Within mTASK, FeB [P-6m2] is found to have a calculated band gap of 0.00 eV. In the lab, FeB (Pnma) shows a band gap of 0 eV (a metal, no gap).

Within HSE, BaO2Zn [#129] is found to have a calculated band gap of 3.50 eV.

CdNa2S3SeSi [#8] was studied in mBJ, where its calculated band gap equals 3.62 eV.

Within HSE, PdPtSi4V6 [#6] (on the lattice of PtPdNi6Si4) is found to have a calculated band gap of 0.00 eV.

Within LDA, ZrSnMoO6 [Cm] is found to have a calculated band gap of 0.00 eV.

Within LDA, SrNa2S2 [P-3m1] (on the lattice of SrAg2S2) is found to have a calculated band gap of 3.11 eV.

Within DSH, H3LiNa2O3W [#146] is found to have a calculated band gap of 6.31 eV.

AlLiSe4Zn2 [#82] was studied in HSE, where its calculated band gap equals 3.02 eV.

Bi2CaTl2 [#139] was studied in HSE, where its calculated band gap equals 0.00 eV.

CdGa4P4Se [R3m] was studied in GGA-PBEsol, where its calculated band gap equals 1.19 eV.

cinnabar CdTe (+3% shear strain between [11-20] and [1-100]) was studied in HSE, where its calculated band gap equals 1.02 eV. When unstrained CdTe (zincblende, F-43m) is measured, the band gap is 1.56 eV (300 K).

N2SSc8Se3Si2 [#12] was studied in GGA-PBEsol, where its calculated band gap equals 0.00 eV.

Within PBEsol+DMFT, TiCo4Ir [F-43m] is found to have a calculated band gap of 0.00 eV.

Pd2C [I4/mcm] (on the lattice of Pd2B) was studied in mBEEF, where its calculated band gap equals 0.00 eV.

Within HSE, Ca2CdZnSe4 [Pmm2] is found to have a calculated band gap of 2.52 eV.

Al2MgO6Pb [#164] was studied in r²SCAN+D3(BJ), where its calculated band gap equals 0.00 eV.

Within SCAN+rVV10, Sr6TeS4Se [C2/m] is found to have a calculated band gap of 2.46 eV.

pyrochlore Bi2O7Sn2 (-1% uniaxial strain along [110]) was studied in M08-SO, where its calculated band gap equals 6.24 eV. As measured, unstrained Bi2O7Sn2 (phase not stated) has an optical gap of 2.79 eV (powder, direct-transition Tauc plot, UV-vis diffuse reflectance).

Within HSE06+D3, C5N4 [#161] (+1% biaxial strain in the (11-20) plane) is found to have a calculated band gap of 7.69 eV.

Within GGA-PBEsol, F3KMn [#140] (+3% uniaxial strain along [001], other dimensions held) (remark: not the ground state) is found to have a calculated band gap of 1.16 eV.

Within HSE, Hg2Pb3SSe4 [#160] is found to have a calculated band gap of 0.71 eV.

AsTeU [#129] (+4.5% biaxial strain in the (001) plane, other dimensions held) was studied in HSE, where its calculated band gap equals 0.00 eV. When unstrained AsTeU (UGeTe type, I4/mmm) is measured, the band gap is 0 eV (metallic, no gap).

Within M05, Hg6PbSe8Zn [#6] is found to have a calculated band gap of 1.41 eV.

scheelite CeO4V was studied in r²SCAN, where its calculated band gap equals 0.00 eV. In experiments on CeO4V (I41/amd), the band gap is 1.8 eV (powder, diffuse reflectance).